Formula	Symmetry	System	lab value	Method	Bulk modulus B [GPa]
Sc₃In₃TeO₁₂	R3, #146	-	-	DFT (r2SCAN)	175
TlLuBi2O4I2	P4/mmm	-	-	r2SCAN+rVV10	61
MoCr₂Co₂Be₁₈	Fd-3m, #227	spin polarisation off	-	DFT (r2SCAN)	161
Pt2NiGe	Fmmm	-	-	DFT (r2SCAN)	214
ThIrZn	P-62m, #189	-	-	DFT (r2SCAN)	133
ErCr₂B₆	Immm, #71	-	-	DFT-PBE	237
hexagonal mercury(II) oxide	-	-	HgO (Pnma): bulk modulus = 44 GPa (powder, high-pressure X-ray diffraction)	r2SCAN+rVV10	46
Sc₂Th₂Sn₂O₃	I4/mmm, #139	-	-	DFT (r2SCAN)	105
SrCoIn₅	P4/mmm, #123	-	-	DFT (r2SCAN)	56
Mn₃Fe	P-3m1, #164	-	-	DFT-PBE	103
rock salt yttrium monoselenide	Fm-3m, #225	-	bulk modulus = 82 GPa (powder, high-pressure energy-dispersive XRD)	DFT-PBE	79
AlTa3O8	Cmmm	-	-	DFT (r2SCAN)	266
Sc₂IrPt₂Ge₂	Pbam, #55	spin polarisation off	-	DFT (r2SCAN)	174
Y₃FeAl₃Ge₂	P-62m, #189	-	-	DFT (r2SCAN)	90
EuHgSn	P6₃mc, #186	-	-	r2SCAN+rVV10	52
Cs₂KAs	F-43m, #216	-	-	r2SCAN+rVV10	17
nitronium nitrate (nitrogen pentoxide)	-	-	-	r2SCAN+rVV10	27
Hf₂WOs₃	P6₃/mmc, #194	-	-	DFT-PBE	257
HfRuSi	P-62m, #189	-	-	DFT (r2SCAN)	214
Gd₃Nb₂N₆	I4/mmm, #139	-	-	DFT (r2SCAN)	179
La₄Cd₂As₅	P-3m1, #164	-	-	DFT (r2SCAN)	67
Heusler Ru2TiGa	Fm-3m	-	-	DFT (r2SCAN)	232
LiGd₂BeAl₂	C2/m, #12	-	-	DFT (r2SCAN)	62
BaSr(CO₃)₂	Pmn2₁, #31	-	-	DFT (r2SCAN)	60